First-principles data

formula & space group & system & method & remark & result & measured \\
\hline
N6 Ta3 Y1 & P2$_{1}$/m & - & a search for surface states (r2SCAN) & may differ on a face or cut of like energy & theoretical extension of empty surface states into the gap from the conduction band edge 0.06 eV; theoretical intrusion of filled surface bands into the bulk gap 0.00 eV; theoretical energy range of the band gap covered by surface states 0.06 eV & - \\
Ca9 Ge2 S8 & P2$_{1}$/m & (001) surface plane & DFT-r2SCAN & - & surface energy γ 0.35 J m⁻² & - \\
N1 Zr1 & P6$_{3}$/mmc & - & DFT (LDA) & - & theoretical band gap 0.00 eV & N1 Zr1 (NaCl type, Fm-3m): band gap = 0 eV (a metal, no gap) \\
Ba1 Ge1 La2 Se2 & Pmma & - & r2SCAN+rVV10 & - & formation enthalpy -1.88 eV per atom & - \\
Hg1 Mg1 Nb1 O6 Tl1 & R3 & - & DFT-r2SCAN & - & formation enthalpy -1.86 eV per atom & - \\
Bi1 Hf3 Os2 & P4/mmm & - & DFT-r2SCAN & - & total magnetic moment per atom 0.00 μ_B/atom & - \\
As1 S1 Se1 & C2 & - & r2SCAN+D4 & - & total magnetic moment per atom 0.00 μ_B/atom & - \\
Na2 O4 Te1 & Pbam & - & DFT-HSE06 & - & volume per atom 12.5 Å^3/atom & Na2 O4 Te1 (Pbcn): volume = 13.22 Å³/atom (diffraction) \\
Lu2 N3 Zr1 & P6$_{3}$/mmc & - & DFT-r2SCAN & - & mass density 10.44 g/cc; energy relative to competing phases 53 meV atom⁻¹; crystal binding energy relative to isolated atoms 6.78 eV per atom; electronic density of states at the Fermi level N(E$_{F}$) 0.07 per eV per atom & - \\
Be2 Mg1 N2 & P-3m1 & - & HSE06 with spin-orbit coupling where it matters, at 300 K & - & electron density-of-states effective mass (HSE06) 2.13 m0 & - \\
Li2 Mg30 O39 Zn8 & Cmmm & - & evGW0 & - & theoretical band gap 4.29 eV & - \\
C4 Hf1 W1 Zr2 & P6$_{3}$mc & - & DFT-r2SCAN & - & total magnetic moment per atom 0.00 μ_B/atom & - \\
Bi2 Ca4 O1 & I-42d & - & DFT-r2SCAN & - & formation enthalpy -1.53 eV per atom & - \\
Pt9 Sc10 & I4/m & - & DFT-r2SCAN & - & formation enthalpy -1.26 eV per atom & - \\
Ca9Sc2O12 & P-3m1 & - & DFT-HSE06 & - & theoretical band gap 5.45 eV & - \\
Be1 In2 S4 & I-4 & (100) surface plane & DFT-r2SCAN & - & surface energy γ 0.54 J m⁻² & - \\